Calculated properties

Compound & Space group & System & Method & Remark & Result & observed \\
\hline
LiIn2 & P-3m1 & Ga substituting for Li, 25% Ga & revPBE & doubtful: the k-mesh, or the interpolation on it, may be too coarse & density of states within about 0.4 eV of the Fermi level 0.442 states/eV per atom & - \\
LaY₂LuO₆ (lanthanum yttrium lutetium oxide) & No. 156 & - & PBEsol & - & lattice constant a 3.692 Å; lattice constant c 11.64 Å; density 7.103 g/cm³; mean distance to the nearest neighbour 2.287 Å; shortest distance between two atoms 2.201 Å & - \\
Cd1 Cl1 H1 O1 (112̄0) surface & No. 186 & 9.1 Å thick layer & HSE06@PBE & - & theoretical smallest direct gap 4.459 eV & - \\
Ge2 Si1 Sn1 & No. 156 & neutral antisite tin on the germanium sublattice (site 1 of 6), 36-atom supercell & HSE03 & doubtful: the step to a band edge, which was taken from another method's bands, may not hold here & theoretical gap between filled and empty levels 0.000 eV & - \\
Br1 I5 Rb2 Si1 (100) surface & No. 107 & 3.9 Å thick layer & PBEsol & - & ionization potential 5.54 eV & - \\
fcc Ir & Fm-3m & neutral Ir interstitial, 27-atom cell, from the pure elements & GFN1-xTB (tight binding) & - & formation energy 4.99 eV & - \\
Cu2 Fe1 Ge1 S4 & No. 121 & gallium dopant on a germanium site, 1 of 4 replaced & r²SCAN & doubtful: it includes the strain energy of another functional's geometry & substitution energy -0.94 eV & - \\
W₃Mo₄ intermetallic & No. 12 & (110) slab, 4.3 Å thick layer & MACE-MPA-0 (machine-learned potential) & - & surface energy 2.99 J/m2 & - \\
Ta8B3C & P422 & - & MACE-MPA-0 (machine-learned potential) & - & shear modulus (Hill average) 122.9 GPa; Young's modulus (Hill average) 319.0 GPa; highest zone-centre vibration of the computed cell 518.5 cm⁻¹; Poisson's ratio (Hill average) 0.297; longitudinal speed of sound in a polycrystal 5.298 km/s; transverse speed of sound in a polycrystal 2.845 km/s & - \\
L21 Ni₂ZnGe & - & neutral germanium vacancy defect, 32-atom supercell & PBEsol & - & mean outward shift of the defect site's first shell of neighbours 0.055 Å; largest shift of a host atom 0.095 Å & - \\
GeAsSe & Pnna & sheet, 2 layers & LDA & - & electron affinity 4.26 eV & - \\
1T-TiSe2 & P-3m1 & sheet, 1 layer & r²SCAN & - & work function 5.43 eV & - \\
MgAg intermetallic & No. 166 & - & PBE & - & density of states within about 0.4 eV of the Fermi level 0.296 states/eV per atom; Drude plasma energy (mean over directions) 8.424 eV; Drude plasma energy (in the basal plane) 8.460 eV; Drude plasma energy (along c) 8.351 eV; resistivity times mean free path, ρλ (mean over directions) 9.299 10⁻¹⁶ Ω m²; resistivity times mean free path, ρλ (in the basal plane) 9.203 10⁻¹⁶ Ω m² & - \\
sphalerite zinc(II) selenide (110) surface & - & 12.2 Å thick layer & PBE & - & theoretical smallest direct gap 1.652 eV & bulk ZnSe (F-43m): band gap = 2.82 eV \\
Co3Ni3Sn4Te2S2 & Cm & - & LDA & doubtful: it includes the strain energy of another functional's geometry & formation energy -0.30 eV/atom & - \\
Fe₂PtCo intermetallic & No. 47 & (110) slab, 8.5 Å thick layer & rSCAN & - & density of states within about 0.2 eV of the Fermi level 0.581 states/eV per atom; spin polarisation near the Fermi level -56.75 %; largest spin moment on one atom 3.175 μB & - \\
cadmium(II) sulfide & No. 44 & indium dopant on a cadmium site, -1% biaxial strain in the (110) plane, 1/16 doping & RPBE & - & substitution energy 0.88 eV & - \\
SnSiO4 & Cmmm & neutral Si vacancy, 24-atom cell & LDA & - & net spin moment of the cell 3.956 μB; largest spin moment on one atom 0.357 μB & - \\
SrCdSi3 & I4mm & (100) surface, 4.6 Å film & PBE & - & surface energy 0.49 J/m2 & - \\
Al6 As1 P2 Sb3 & No. 25 & neutral aluminum vacancy defect (site 6 of 6), 48-atom supercell & r²SCAN & - & theoretical widest gap near the Fermi level 0.582 eV; theoretical gap between filled and empty levels 0.000 eV & - \\
CoCu intermetallic & No. 187 & (112̄0) slab, 7.5 Å thick layer & PBE & - & surface energy 1.92 J/m2 & - \\
WSeTe & P63mc & - & PET-OMAD-S+D3(BJ) (machine-learned potential) & - & volume 20.7 Å³/atom & - \\
TiNbO₄ (titanium niobium oxide) & No. 65 & (100) slab, 6.6 Å thick layer & PBEsol & - & mean distance to the nearest neighbour 1.897 Å; distance between the film's outermost nuclei 6.226 Å; shortest distance between two atoms 1.810 Å & - \\
Sc₃Ga₂Al₃N₈ (scandium gallium aluminum nitride) & No. 6 & - & r²SCAN & doubtful & hole mass (harmonic mean over directions) 4.469 m_e & - \\
C2 Nb1 Si1 & No. 156 & neutral niobium vacancy defect (site 1 of 2), 32-atom simulation cell, with respect to the elemental phases & PBEsol & - & formation energy 4.09 eV & - \\
S1 Se3 Ta2 & No. 156 & neutral tantalum vacancy defect (next to 6 Se), 24-atom simulation cell, with respect to the elemental phases & PBE+D3(BJ) & - & formation energy 3.47 eV & - \\
As3 Ga6 P1 Sb2 & No. 156 & neutral gallium vacancy defect (site 2 of 6), 36-atom supercell & PBE & doubtful & net spin moment of the cell 0.074 μB; largest spin moment on one atom 0.011 μB & - \\
TiVC₂ (titanium vanadium carbide) & No. 166 & - & PBE & - & density of states within about 0.4 eV of the Fermi level 0.402 states/eV per atom & - \\
CoTa₃S₆ (cobalt tantalum sulfide) & No. 182 & - & PBEsol & - & lattice constant a 5.670 Å; lattice constant c 11.49 Å; density 8.244 g/cm³; mean distance to the nearest neighbour 2.335 Å; mean distance from Ta to its 6 nearest neighbours 2.461 Å & a = 5.74, c = 11.932 Å (ordered 2s-NbS2 superstructure, X-ray powder diffraction) \\
NiAs-type IrSn & P63/mmc & - & PBEsol & - & lattice constant a 3.984 Å; lattice constant c 5.592 Å; density 13.43 g/cm³; mean distance to the nearest neighbour 2.692 Å; shortest distance between two atoms 2.692 Å & a = 3.988, c = 5.567 Å (NiAs type) \\
fluorite-type magnesium difluoride & No. 225 & - & HSE06@PBE & - & theoretical band gap 8.56 eV & MgF2 (P42/mnm): band gap = 12.0 eV \\
rutile germanium oxide & - & bismuth dopant on a germanium site, 1 of 8 replaced & PBEsol & - & lattice constant a 4.532 Å; lattice constant c 2.969 Å; mean distance from the doped site to its 6 nearest neighbours 2.133 Å; change in volume per atom 7.840 % & - \\